Calculated properties

Formula & Space group & System & Theory & Remark & Result & measured \\
\hline
LaMnSbO$_{6}$ & No. 149 & (0001) in-plane biaxial strain of +2% & HISS & - & largest atomic spin magnetic moment 2.841 μ_B & - \\
BeMnTe$_{2}$ & No. 122 & cell parameters taken from BeZnTe$_{2}$ & HSE06 & - & largest atomic spin magnetic moment 4.483 μ_B & - \\
RbCr$_{5}$S$_{8}$ & No. 12 & - & PBEsol+SOC & - & largest atomic spin magnetic moment 2.914 μ_B; maximum absolute m$_{orb}$ over all atomic sites 0.022 μ_B & - \\
V$_{4}$HgO$_{10}$ & No. 38 & cell parameters taken from V$_{4}$ZnO$_{10}$ & r2SCAN & - & largest atomic spin magnetic moment 0.686 μ_B & - \\
Co$_{2}$PtNi & No. 38 & (100) in-plane biaxial strain of -3% & PBEsol & - & largest atomic spin magnetic moment 1.816 μ_B & - \\
SrCrO$_{2}$ & No. 123 & (100) in-plane biaxial strain of +2% & PBEsol & - & largest atomic spin magnetic moment 2.858 μ_B; elastic strain energy 7.514 meV atom⁻¹; average in-plane stress (tensile positive) 4.666 GPa & - \\
CuS$_{2}$O$_{7}$ & No. 2 & - & LDA+U & - & largest atomic spin magnetic moment 0.712 μ_B & - \\
AgFe$_{2}$SbTe$_{4}$ & No. 39 & +2.4% biaxial strain parallel to (001), zero out-of-plane strain & r2SCAN & doubtful: it relaxed to a cell whose proportions differ from the given one's by over 8% & largest atomic spin magnetic moment 3.360 μ_B; elastic strain energy 8.745 meV atom⁻¹; average in-plane stress (tensile positive) 1.777 GPa & - \\
BaMoAsO$_{6}$ & No. 163 & - & MS1 & - & largest atomic spin magnetic moment 0.801 μ_B & - \\
high-temperature tetragonal La$_{2}$NiO$_{4}$ & - & - & LDA & - & largest atomic spin magnetic moment 1.042 μ_B & La2NiO4 (P42/ncm): ordered moment 1.7 μB (for Ni, roughly) \\
PuSi (plutonium monosilicide) & No. 216 & - & HISS & not the ground state & largest atomic spin magnetic moment 4.157 μ_B; ΔE relative to Pnma 1773 meV atom⁻¹ & - \\
orthorhombic Cl2 F2 Ru1 & Cmmm, #65 & - & HSE06 & not the ground state & largest atomic spin magnetic moment 1.328 μ_B & - \\
RbFeO$_{6}$I & No. 149 & at 20 GPa & r2SCAN & - & largest atomic spin magnetic moment 1.737 μ_B & - \\
Mn$_{3}$WO$_{6}$ & No. 148 & - & HSE06 & not the ground state & largest atomic spin magnetic moment 4.562 μ_B & Mn3WO6 (Ni3TeO6-type, R3): ordered moment 4.4 μB (for Mn, 5 K, neutron powder diffraction) \\
Pb2NiF6 & P-3m1 & - & WC & - & largest atomic spin magnetic moment 1.627 μ_B & - \\
Mg$_{4}$VO$_{5}$ & No. 87 & uud spin arrangement & PBEsol+SOC & - & largest atomic spin magnetic moment 2.510 μ_B; maximum absolute m$_{orb}$ over all atomic sites 0.031 μ_B; ΔE vs. the state converged from a ferromagnetic initial guess -63.60 meV per V atom & - \\